First-principles data

| compound | symmetry | system | method | remark | result | measured |
|---|---|---|---|---|---|---|
| BeZnSe2(010) | Pmc2_1 | 6.6 Å film | r²SCAN | - | ionization energy 6.0 eV | - |
| Mg2Cd3S4Te | I-4m2 | Cu substituting for Mg, 25% Cu | SCAN+rVV10 | - | computed widest gap near the Fermi level 1.042 eV; computed gap between filled and empty levels 0.000 eV | - |
| SrInClBr2(010) | P2_1/m | 14.1 Å film | HSE06 | - | surface energy 0.2 J/m2 | - |
| bismuth oxyselenide (Bi2O2Se) | I4/mmm | Re_Bi center, 1 in 18 | TM | - | net spin moment of the cell 1.926 μB; largest spin moment on one atom 1.461 μB | - |
| Zr5Ru(100) | C2/m | 10.2 Å film | r²SCAN+SOC | - | work function 3.4 eV | - |
| V3Se4(0001) | P6_3/m | 8.3 Å film | LDA | - | density of states within about 0.2 eV of the Fermi level 1.095 states/eV per atom | - |
| TaCo4Ga3 | I4/mmm | - | HSE06 | - | density of states within about 0.2 eV of the Fermi level 0.288 states/eV per atom; spin polarisation near the Fermi level -34.10 %; largest spin moment on one atom 1.142 μB | - |
| Co3Zn(11-20) | R-3m | 7.5 Å film | HSE06 | - | density of states within about 0.2 eV of the Fermi level 0.181 states/eV per atom; spin polarisation near the Fermi level 13.89 %; largest spin moment on one atom 2.205 μB | - |
| Pt6PdSn | P4/mmm | V_Pt^0 center (next to 4 Pd and 8 Pt), 32-atom cell, from the pure elements | r²SCAN | - | defect formation energy 1.5 eV | - |
| lisiguangite (CuPtBiS3) | - | (001) facet, 12.5 Å film | HSE06 | - | computed smallest direct gap 1.601 eV | - |
| UVC2 | Pnma | - | r²SCAN | - | lattice constant a 5.550 Å; lattice constant b 3.192 Å; lattice constant c 10.74 Å | a = 5.523, b = 3.25, c = 10.714 Å (on the paper's own axes) |
| InGa2Sb3(110) | Cmc2_1 | 4.3 Å film | vdW-DF-cx | - | electron affinity 3.5 eV | - |
| BaGa3 | P63/mmc | (10-11) surface, 3.6 Å film | HISS+SOC | doubtful: this k-mesh is coarse for a metal | ionization energy 4.1 eV | - |
| V3Pd2 | I4/mmm | W_V center (13-fold site), 1 in 15 | PET-MAD-S 1.6 (machine-learned potential) | - | substitution energy 0.5 eV | - |
| Hf2Fe2IrRhAlIn | I2_12_12_1 | - | PET-OMat-S (machine-learned potential) | - | energy of formation -0.6 eV/atom | - |
| PuAl3 | R-3m | - | SCAN+rVV10 | not the ground state | density of states within about 0.4 eV of the Fermi level 1.658 states/eV per atom; spin polarisation near the Fermi level 75.69 %; largest spin moment on one atom 5.343 μB | - |
| Mg2LaZn3 | P6/mmm | Hg_Zn center, 1 in 18 | r²SCAN+rVV10 | - | density of states within about 0.4 eV of the Fermi level 0.404 states/eV per atom | - |
| cadmium cyanamide (CdCN2) | R-3m | Zr_Cd center, 1 in 8 | LDA | doubtful: it includes the strain energy of another functional's geometry | substitution energy -2.2 eV | - |
| Cu2CdSiS2Se2(110) | Fmm2 | 11.1 Å film | PBEsol | - | surface energy 0.6 J/m2 | - |
| Cs2MoO2S2(001) | C2/c | 13.1 Å film | SG4 | - | electron affinity 2.8 eV | - |
| Rb2PtTe2 | C2/m | Fe_Pt center, 1 in 7 | r²SCAN | doubtful: the run may have ended in a false, metastable or unconverged electronic or spin state | net spin moment of the cell 2 μB; largest spin moment on one atom 2.248 μB | - |
| CV2 | P-3m1 | Ir_V center, 1 in 18 | r²SCAN | - | lattice constant a 2.887 Å; lattice constant c 4.485 Å; mean distance from the doped site to its 3 nearest neighbours 2.105 Å; change in volume per atom 0.315 % | - |
| CdTe | Pnma | (001) surface, 11.5 Å film | LDA | - | electron affinity 4.3 eV | CdTe (F-43m): electron affinity = 4.5 eV (300 K) |
| La3IrNi2Sn3 | P31m | V_Sn^0 center, 27-atom cell, from the pure elements | r²SCAN+SOC | doubtful: it includes the strain energy of another functional's geometry | defect formation energy 2.7 eV | - |